Computed values

When monoclinic Hf3Rh2NiInAl2 in Cm is calculated with OFR2, the electronic density of states near the Fermi level (within about 0.4 eV) is 0.477 states/eV per atom. We ran DFT (PBEsol) on a zinc-for-aluminum substitution (site 1 of 2) in rhombohedral Al4Hf2ZrC6 in R-3m (1 out of 16) and found that its electronic density of states near the Fermi level (within about 0.4 eV) is 0.171 states/eV per atom. When a film with its surfaces parallel to the (11-20) planes of BaSr2Cu (~9 Å thick, indexed on the ordered crystal's axes, outermost Ba replaced by Eu) is calculated with r2SCAN meta-GGA, the electronic density of states near the Fermi level (within about 0.2 eV) is 0.828 states/eV per atom, the spin polarisation of the electronic states near the Fermi level is 49.46 % and the largest single-site spin moment (m_max) is 6.771 μB. When the rhombohedral Ni2AuSn2Sb2 (10-11) surface in R-3m (3.7 Å slab) is calculated with DFT (PBEsol), the calculated band gap Eg is 0.00 eV. We ran SOGGA11 on a neutral missing tin atom (site 2 of 2) in trigonal Ca9Sn3O2 in P-3m1 (28-atom simulation cell) and found that its calculated E_gap (HOMO-LUMO) is 0.000 eV. We ran r²SCAN+rVV10 on the cubic MnAl (110) surface in Pm-3m (6.2 Å slab) and found that its calculated band gap Eg is 0.00 eV. Experimentally, TbZrSb (I4/mmm) has an ordered moment of 5.6 μB (powder, for Tb, 2 K, neutron diffraction). We ran r2SCAN meta-GGA on tetragonal TbZrSb in I4/mmm and found that its electronic density of states near the Fermi level (within about 0.2 eV) is 1.056 states/eV per atom, its spin polarisation of the electronic states near the Fermi level is -47.15 % and its largest single-site spin moment (m_max) is 6.195 μB. We ran r2SCAN meta-GGA on monoclinic Ge2Si5C in Cm and found that its calculated band gap Eg is 0.00 eV. When a neutral missing titanium atom in cubic TiWMn4 in F-43m (24-atom simulation cell) is calculated with r2SCAN meta-GGA, the electronic density of states near the Fermi level (within about 0.4 eV) is 1.253 states/eV per atom. We ran RPA@r²SCAN on orthorhombic B8P6SbAs in Amm2 and found that its ΔEf is -0.33 eV/atom. When Fe substituting for Ni (site 2 of 3) in NiAl in P3m1 (8.33% Fe) is calculated with r2SCAN meta-GGA, the a-axis lattice constant is 2.712 angstrom, the unit-cell edge length c is 11.81 angstrom, the doped-site bond distance d_avg, averaged over the 12 nearest neighbours is 2.608 angstrom and the volumetric strain based on volume per atom is 0.762 %. We ran r2SCAN meta-GGA on the (10-10) surface of Mn2Co3Ge in P-3m1 (6.9 Å film) (remark: doubtful: it includes the strain energy of another functional's geometry) and found that its E_surf is 2.52 J m⁻². When neutral interstitial hydrogen in tetragonal Ba2Ti5O9 in P4/mmm (32 atoms per supercell, pure elements as reference) is calculated with r2SCAN meta-GGA, the defect formation enthalpy ΔHf is -0.77 eV. When a neutral Ti-on-Cu antisite in TiMoCu in P4/nmm (24-atom cell) is calculated with r2SCAN meta-GGA, the electronic density of states near the Fermi level (within about 0.4 eV) is 0.734 states/eV per atom. We ran PBEsol+DMFT on tetragonal TaRh2Ga in P4/mmm and found that its largest local d moment surviving at long times in the paramagnet is 0.027 μB, its maximum equal-time d-shell moment is 1.210 μB and its quasiparticle mass enhancement 1/Z is 1.047. When the rhombohedral Ta4Mo (0001) surface in R-3m (4.7 Å slab) is calculated with r2SCAN meta-GGA, the average nearest-neighbor distance is 2.563 angstrom, the film thickness (nucleus to nucleus) is 3.382 angstrom and the shortest interatomic distance is 2.506 angstrom.